Simulation summary

With DFT-PBEsol, we obtain for orthorhombic Al<sub>5</sub>ZnSc<sub>6</sub> in Cmmm, no. 65 a formation energy from the elements of -0.5 eV/atom. With DFT-r2SCAN, we obtain for Fe2PdPtTe8 in C2/m (+2% biaxial strain in the (001) plane) (remark: doubtful: the cells may be in different spin or electronic states, so their differences needn't come from the stated change) a net magnetization of 0.3 μ_B/atom. With mTASK, we obtain for tetragonal NbTaSe in P4mm, no. 99 (ordered, space group P4mm, 27% unlike pairs) a DOS near E<sub>F</sub> (about ±0.4 eV) of 0.481 states/eV per atom. With DFT-PBEsol, we obtain for tetragonal AlMn<sub>3</sub>Ta<sub>2</sub> in P4/mmm, no. 123 ((110) biaxial strain, ε = -1.2%) a DOS near E<sub>F</sub> (about ±0.2 eV) of 0.877 states/eV per atom, a spin polarisation in the vicinity of the Fermi level of -74.08 %, a maximum site-projected spin moment of 0.866 Bohr magnetons, a strain-induced change in total energy of 4.932 meV atom⁻¹ and an avg. in-plane stress (+ = tension) of -4.950 GPa. With DFT-HSE06, we obtain for K2CuCl3 in I4/mmm an electron effective mass of 0.44 mₑ. With v2-sregTM, we obtain for rhombohedral V<sub>2</sub>NbTaO<sub>6</sub> in R3, no. 146 a net magnetization of 0.4 μ_B/atom. Calculations on rhombohedral Pb<sub>2</sub>AgLiCl<sub>6</sub> in R3, no. 146 with DFT (LDA) (remark: doubtful) yield a hole effective mass (harmonic mean over directions) of 4.689 mₑ. Calculations on hexagonal SnPbTi<sub>4</sub> in P-6m2, no. 187 (with the lattice vectors of Ti<sub>4</sub>GaSn) with DFT-r2SCAN yield an average distance from each atom to its closest neighbor of 2.693 Å and an average distance from the Pb site to its 11 nearest neighbors of 2.880 Å. Calculations on rhombohedral FeMo<sub>3</sub>Hf<sub>2</sub> in R-3m, no. 166 with SevenNet-l3i5 (machine-learned potential) yield a lowest zone-center optical phonon frequency (negative if imaginary) of 86.45 cm^-1. Calculations on hexagonal W<sub>2</sub>Hf in P6<sub>3</sub>/mmc, no. 194 with DFT-r2SCAN yield a bulk modulus B<sub>0</sub> of 230 GPa. Calculations on monoclinic C<sub>2</sub>H<sub>6</sub>Cl<sub>2</sub>STe in P2<sub>1</sub>, no. 4 with rVV10 yield a formation energy from the elements of -0.3 eV/atom. Calculations on cubic As<sub>4</sub>GeS<sub>8</sub> in F-43m, no. 216 (external pressure of 4.5 GPa) with DFT-r2SCAN yield an a-axis length of 10.27 Å, a ρ of 3.858 g/cc and an average distance from each atom to its closest neighbor of 2.328 Å. Calculations on tetragonal Mo<sub>5</sub>Nb<sub>3</sub> in P4/mmm, no. 123 with SG4 yield a formation energy from the elements of -0.1 eV/atom. Calculations on monoclinic Ba<sub>2</sub>P<sub>2</sub>O<sub>7</sub> in C2/m, no. 12 with DFT-r2SCAN yield a ρ of 4.075 g/cc, an average distance from each atom to its closest neighbor of 1.734 Å, an a-axis length of 7.475 Å, a unit-cell parameter b of 10.08 Å, a cell parameter along the c axis of 4.902 Å and a lattice parameter β (conventional cell) of 98.26 degrees. Measurements on Ba2P2O7 (phase not stated) find a density of 3.9 g/cm³ (listed as specific gravity). With vdW-DF2, we obtain for TiPdNi4 in F-43m (+2.4% uniaxial strain along [001], other dimensions held) a DOS near E<sub>F</sub> (about ±0.2 eV) of 1.198 states/eV per atom, a strain-induced change in total energy of 5.111 meV atom⁻¹ and a tension-positive uniaxial stress of 5.170 GPa. With PET-MAD-S 1.6+D3(BJ) (machine-learned potential), we obtain for C12H16Cl4N2O6Pt in P-1 (at 2 GPa) a lowest zone-center optical phonon frequency (negative if imaginary) of 56.85 cm^-1. Calculations on tetragonal Pt<sub>3</sub>Sc<sub>2</sub>Ca in P4/mmm, no. 123 with RPA@r2SCAN yield a formation energy from the elements of -1.1 eV/atom. Calculations on hexagonal IrCaO<sub>3</sub> in P6<sub>3</sub>22, no. 182 (+1.5% equibiaxial strain in (0001), other strain components zero) with r2SCAN+SOC yield a DOS near E<sub>F</sub> (about ±0.2 eV) of 0.350 states/eV per atom, a strain-induced change in total energy of 4.176 meV atom⁻¹ and an avg. in-plane stress (+ = tension) of 3.164 GPa. Calculations on MgMnGe in P4/nmm with DFT-PBEsol yield a volume per atom of 16 Å³/atom. As measured, it has a volume of 17.14 Å³/atom (diffraction). Calculations on monoclinic Ir<sub>2</sub>NiSe<sub>4</sub> in C2/m, no. 12 with BEEF-vdW yield a volume per atom of 19 Å³/atom. With DFT-r2SCAN, we obtain for trigonal Sn<sub>4</sub>CuAuNi<sub>2</sub> in P-3m1, no. 164 a volume per atom of 19 Å³/atom. Calculations on orthorhombic MgPbSe<sub>2</sub> in Pmmn, no. 59 with DFT-HSE06 yield a calculated min. direct gap of 1.965 eV and a median energy of optical transitions of 4.027 eV. With MN12-SX, we obtain for cubic ScBa<sub>3</sub>O in Pm-3m, no. 221 a DOS near E<sub>F</sub> (about ±0.2 eV) of 1.208 states/eV per atom. With DFT (LDA), we obtain for CaSbTe3 in R-3 an electron effective mass of 0.44 mₑ.